Calculated properties

rock-salt HfC in Fm-3m, Ru substituting for Hf, 1 in 16; SOGGA; density of states within about 0.4 eV of the Fermi energy 0.296 states/eV per atom
Cs$_2$SnBrI$_3$ in #71, (100)-oriented surface, film 14.4 angstroms in thickness; LDA; IP 4.83 eV
TaOCl$_2$Br in #12, neutral missing bromine atom, supercell size: 30 atoms, reference: pure elements; HSE06+D3(BJ) (remark: doubtful: it includes the strain energy of another functional's geometry); defect formation energy 2.69 eV
RhPt$_2$B in #59, (100)-oriented surface, film 6.9 angstroms in thickness; SG4; density of states within about 0.2 eV of the Fermi energy 0.834 states/eV per atom
GeSSe, arsenic incorporated on the selenium sublattice in a sheet, As doping level: 8.33%; HSE06; calculated gap between the highest occupied and lowest unoccupied levels 0.000 eV
Y$_4$Sb$_3$Te in #65; r2SCAN; density of states within about 0.4 eV of the Fermi energy 0.263 states/eV per atom
Co2TlSe2 in I4/mmm, (101) surface, 7.3 Å film; BEEF-vdW; density of states within about 0.2 eV of the Fermi energy 0.635 states/eV per atom; highest spin moment of any atom 0.000 μ_B
VIr5 in Cmmm; MACE-MPA-0 (machine-learned potential); lowest optical phonon frequency at Γ (imaginary shown as negative) 93.32 cm⁻¹
NiPdTi$_2$ in #6; MACE-MPA-0 (machine-learned potential); volume per atom 14.7 A^3/atom
Ru$_2$CoNi in #166, (11$\bar{2}$0)-oriented surface, film 7.8 angstroms in thickness; MACE-MPA-0 (machine-learned potential); E$_{surf}$ 2.43 J m⁻²
Hf$_4$CuZn$_3$ in #123; r2SCAN; unit cell dimension a 3.256 angstrom; unit-cell parameter c 13.14 angstrom
2H-MoTe2 in P63/mmc, La substituting for Mo, 1 in 8; rVV10 (remark: doubtful: the moment doesn't fit the electron count, so bands are partly filled on this k-mesh); net spin magnetization integrated over the cell 1.253 μ_B; highest spin moment of any atom 0.269 μ_B
La$_2$Pd$_2$Sn, (100) surface slab, thickness ≈ 12 Å, indices referred to the ordered cell; PBEsol; density of states within about 0.2 eV of the Fermi energy 0.557 states/eV per atom
Nb$_3$WMo$_2$, (001) surface slab, approx. thickness: 14 Å, orientation: {110} (parent cubic basis), substitution: Si for outermost Mo; r2SCAN; WF 4.36 eV
stannite Ag$_2$ZnSnS$_4$, platinum incorporated on the tin sublattice, site fraction 1/4; PBEsol (remark: doubtful); substitutional energy 2.04 eV
ilmenite-type ZnSiO3 in R-3, Cu substituting for Si, 1 in 8; DD-r²SCANH; net spin magnetization integrated over the cell 1 μ_B; highest spin moment of any atom 0.994 μ_B
Ba2Mg6In in C2/m, (100) surface, 10.6 Å film; r2SCAN; WF 2.73 eV
Nb$_8$Ni in #139, (100)-oriented surface, film 19.1 angstroms in thickness; r2SCAN; calculated VBM–CBM gap 0.00 eV
La2Fe2Al2C in C2/m, (010) surface, 6.3 Å film; r2SCAN; WF 3.67 eV
TaCrN in P31m, (10-10) surface, 13.1 Å film; HISS; highest spin moment of any atom 2.915 μ_B
LaY$_4$Se$_5$ in #166, (11$\bar{2}$0)-oriented surface, film 4.0 angstroms in thickness; r2SCAN; WF 2.89 eV
TiReMoS$_3$Se$_3$ in #8; LDA; density of states within about 0.4 eV of the Fermi energy 0.202 states/eV per atom; E$_{mix}$ (ref. TiMo$_2$S$_3$Se$_3$ and TiRe$_2$S$_3$Se$_3$, both Cm) -27.20 meV atom⁻¹
wolframite-type ScNbO4 in P2/c, Si substituting for O (next to 2 Nb and 1 Sc), 12.5% Si; HSE06; calculated largest spacing between adjacent energy levels near the Fermi level 2.135 eV; calculated gap between the highest occupied and lowest unoccupied levels 1.512 eV; vs measured: ScNbO4 (P2/c): optical gap 4.8 eV (from a fit with excitons, not a Tauc plot, at room temperature, by diffuse reflectance, on a powder)
Fe3Al in Fm-3m, Ga substituting for Al, 1 in 8; r2SCAN; density of states within about 0.4 eV of the Fermi energy 0.757 states/eV per atom; spin polarization around the Fermi energy -54.30 %; net spin magnetization integrated over the cell 59.22 μ_B; highest spin moment of any atom 2.645 μ_B